Calculated properties

DFT-r2SCAN gives Sr2ZnSiC6 (space group P-6m2) a calculated bandgap energy of 0.00 eV. DFT-HSE06 predicts that BeSiP2 (space group Pna21) has a calculated bandgap energy of 1.88 eV. DFT-HSE06 predicts that Ba2LuAsO6 (space group Fm-3m) has a calculated bandgap energy of 5.14 eV. Experiment gives MoO3 (Pnma) a band gap of 2.9 eV. HSE06+D3 predicts that MoO3 (space group P21) has a calculated bandgap energy of 3.27 eV. DFT-HSE06 predicts that SrS7O22 (space group P1) has a calculated bandgap energy of 6.97 eV. DFT-HSE06 gives AgHgScI6 (space group P312) a calculated bandgap energy of 1.83 eV. DFT-r2SCAN gives NaRhSeS (space group P3m1) a calculated bandgap energy of 1.06 eV. DFT-r2SCAN predicts that LiMg2AgIn2 (space group Pmma) has a calculated bandgap energy of 0.00 eV. r²SCAN+rVV10 gives RbMgBr3 (space group P4/mbm) a calculated bandgap energy of 3.83 eV. DFT-HSE06 predicts that (BCl3)(BI3) (space group P-6) has a calculated bandgap energy of 3.55 eV. DFT-HSE06 predicts that Sn2O3 (space group Pmn21) has a calculated bandgap energy of 2.10 eV. DFT-HSE06 predicts that K2TlCl3 (space group P4/mmm) has a calculated bandgap energy of 4.60 eV. DFT-HSE06 gives Zn3AlSbTe3 (space group R3m) a calculated bandgap energy of 1.88 eV. DFT-HSE06 gives NaTlO2 (space group R-3m) a calculated bandgap energy of 1.84 eV. r²SCAN+rVV10 predicts that Ni4Bi13I6 (space group P2/m) has a calculated bandgap energy of 0.00 eV. DFT-HSE06 gives H2SeO4 (space group P-4) a calculated bandgap energy of 6.07 eV. Measurements on HgIn2Se4 (I-4) find a band gap of 1.45 eV. HSE06+D3 predicts that HgIn2Se4 (space group C2/m) has a calculated bandgap energy of 1.03 eV. Experimentally, Zn2NF (phase not stated) has a band gap of 2.8 eV. r²SCAN+rVV10 gives Zn2NF (space group I-42d) a calculated bandgap energy of 1.27 eV. DFT-HSE06 predicts that Zn2SeS (space group P-4m2) has a calculated bandgap energy of 2.68 eV. When Sr2Mg(BO3)2 (C2/m) is measured, the optical gap is 7.21 eV (single crystal, UV cut-off edge in transmission). DFT-HSE06 gives Sr2Mg(BO3)2 (space group C2/m) a calculated bandgap energy of 6.52 eV. r²SCANh gives Li2HgCdSb2 (space group P-4m2) a calculated bandgap energy of 0.36 eV. When Sr2GaNbO6 (I4/m) is measured, the band gap is 3.8 eV (powder, diffuse reflectance). GW (G0W0@r²SCAN) gives Sr2GaNbO6 (space group I4/m) a calculated bandgap energy of 5.46 eV. r²SCAN+rVV10 predicts that RbCaAg2Te4 (space group I4mm) has a calculated bandgap energy of 0.00 eV. DFT-HSE06 gives Li2Zn3O4 (space group Pmm2) a calculated bandgap energy of 3.18 eV.